Simulation summary

1. SrCaSn2O6 [Pmma], Pmma order with 67% unlike pairs: MACE-MPA-0 (machine-learned potential) volume 13.4 A^3/atom
2. orthorhombic tridymite (SiO₂) [C222₁], +0.75% strain applied along the [100] axis: PBEsol+D3 volume 13.4 A^3/atom [expt.: unstrained SiO2 (C2221): volume 15.08 Å³/atom (diffraction)]